First-principles data

With r2SCAN, for the best-conducting or the mean polarisation, we obtain for Sr$_{8}$Ni$_{7}$H$_{24}$ in I4/mmm a lowest plasmon resonance energy (max-conductivity or avg. polarization) of 1.97 eV.
Calculations on LiNi$_{3}$B$_{2}$ in P6$_{2}$22 with DFT-r2SCAN yield a rigidity modulus of 84 GPa and a tensile modulus of 221 GPa.
Calculations on CdP$_{2}$ in I4$_{1}$22 (temperature: 300) with r2SCAN+rVV10 yield a c-axis lattice thermal conductivity at room temperature from the Boltzmann transport equation with r2SCAN of 7.52 W m⁻¹ K⁻¹. Experimentally, CdP2 (P43212) has a thermal conductivity of 15 W/(m K) (single crystal, 300 K).
Calculations on RuAs$_{4}$ in C2/m with r2SCAN+rVV10 yield a formation energy per atom of -0.25 eV/atom.
With HSEsol, we obtain for Ag$_{2}$CdGeS$_{4}$ in Pmn2$_{1}$ a formation energy per atom of -0.45 eV/atom.
With MPB, on r2SCAN with the gap of HSE06, we obtain for MgZn$_{4}$Be$_{3}$Te$_{8}$ in P$\bar{4}$ a smallest centre-to-centre separation of a waveguide pair at λ = 633 nm of 616 nm.
Calculations on TcBe3 in Pm-3m with DFT-r2SCAN yield a magnetic moment per atom of 0.11 μB per atom.
With r2SCAN+U, we obtain for SrMn(CO$_{3}$)$_{2}$ in R$\bar{3}$ a volume of 12.1 Å3/atom.
With Eliashberg theory (on r2SCAN's linear response, with PBEsol's spin-orbit correction), we obtain for Li$_{2}$PtGe$_{3}$ in P6$_{3}$/mmc (spin-orbit: if heavy) an isotropic Migdal–Eliashberg critical temperature of 0.3 K, a r2SCAN superconducting critical temperature from the anisotropic Eliashberg equations with any spin–orbit coupling (SOC) correction applied of 0.3 K, a total EPC strength of 0.43, an Allen-Dynes logarithmic average frequency ω$_{ln}$ (r2SCAN, any SOC correction included) of 10.5 meV, a Sommerfeld coefficient γ (r2SCAN, SOC-corrected where applicable) of 3.27 mJ/(mol K²) and a clean-limit λ$_{L}$ (r2SCAN, SOC-corrected where applicable) of 77 nm.
Calculations on KCuO2 in Cmcm (temperature: 300, mass of: K, mass: 14.5) with Boltzmann equation in r2SCAN+U, with K's mass set to 14.5 yield a r2SCAN+U Boltzmann-transport lattice thermal conductivity κ$_{lat}$ at room temperature, averaged over x, y and z, with the mass of one element artificially changed of 7.49 W m⁻¹ K⁻¹, a κ$_{L}$ along the highest-κ$_{L}$ direction with one element's mass modified (BTE, r²SCAN+U, 300 K) of 16.20 W m⁻¹ K⁻¹, a r2SCAN+U BTE phonon thermal conductivity κ$_{ph}$ in the direction of poorest heat conduction at room temperature, with one element's atomic mass changed of 2.47 W m⁻¹ K⁻¹, a κ$_{L}$,max/κ$_{L}$,min at room temperature with the mass of one element modified (r²SCAN+U, BTE) of 6.57, a r2SCAN+U BTE mean phonon thermal conductivity κ$_{ph}$ at room temperature with no isotope disorder and the mass of one element substituted of 7.55 W m⁻¹ K⁻¹ and a mean relative phonon linewidth at room temperature (BTE, r2SCAN+U, one element's mass changed) of 2.59 %.
With r2SCAN+rVV10, we obtain for the (124) surface plane of LaY$_{3}$Rh$_{3}$PtSbTe$_{3}$ in Amm2 (remark: may be polar) a surface energy σ of 1.17 J/m².
With Eliashberg theory (on r2SCAN's linear response, with PBEsol's spin-orbit correction), we obtain for Ti2NbTe6 in P-31m (spin-orbit: if heavy) an isotropic Migdal–Eliashberg critical temperature of 2.4 K, a r2SCAN superconducting critical temperature from the anisotropic Eliashberg equations with any spin–orbit coupling (SOC) correction applied of 2.7 K, a total EPC strength of 0.69, an Allen-Dynes logarithmic average frequency ω$_{ln}$ (r2SCAN, any SOC correction included) of 9.1 meV, a Sommerfeld coefficient γ (r2SCAN, SOC-corrected where applicable) of 20.72 mJ/(mol K²) and a clean-limit λ$_{L}$ (r2SCAN, SOC-corrected where applicable) of 87 nm.
With Boltzmann equation in r2SCAN, we obtain for chalcopyrite BeSiN$_{2}$ in I$\bar{4}$2d (temperature: 300) an average κ$_{L}$ (r2SCAN, 300 K) of 179.0 W m⁻¹ K⁻¹, a smallest eigenvalue of the κ$_{L}$ tensor at room temperature (r2SCAN-BTE) of 166.31 W m⁻¹ K⁻¹, a lattice thermal conductivity anisotropy ratio κ$_{max}$/κ$_{min}$ at room temperature (BTE, r2SCAN) of 1.23, an average phonon linewidth-to-frequency ratio at room temperature from the Boltzmann transport equation with r2SCAN of 0.10 % and an off-diagonal share of the lattice thermal conductivity at room temperature from r2SCAN Boltzmann transport of 0.00 %.
With r2SCAN, at 300 K with vibrations, we obtain for Sc$_{3}$Al$_{5}$O$_{12}$ in Ia$\bar{3}$d a r2SCAN volume at room temperature including vibrational effects of 10.06 Å3/atom.
Calculations on 4H-InSb in P6$_{3}$mc with r2SCAN+rVV10 yield a formation energy per atom of -0.20 eV/atom. In experiments on InSb (F-43m), the formation enthalpy is -30.5 kJ/mol (298.15 K).
With Boltzmann equation in r2SCAN+rVV10, we obtain for ordered Ga$_{0.2}$Al$_{0.8}$As in Cmc2$_{1}$ (temperature: 300) an average lattice thermal conductivity at room temperature (r2SCAN+rVV10) of 38.7 W m⁻¹ K⁻¹, a smallest eigenvalue of the κ$_{L}$ tensor at room temperature (r2SCAN-BTE) of 33.26 W m⁻¹ K⁻¹, a lattice thermal conductivity anisotropy ratio κ$_{max}$/κ$_{min}$ at room temperature (BTE, r2SCAN) of 1.28, an average phonon linewidth-to-frequency ratio at room temperature from the Boltzmann transport equation with r2SCAN of 0.32 % and an off-diagonal share of the lattice thermal conductivity at room temperature from r2SCAN Boltzmann transport of 0.61 %.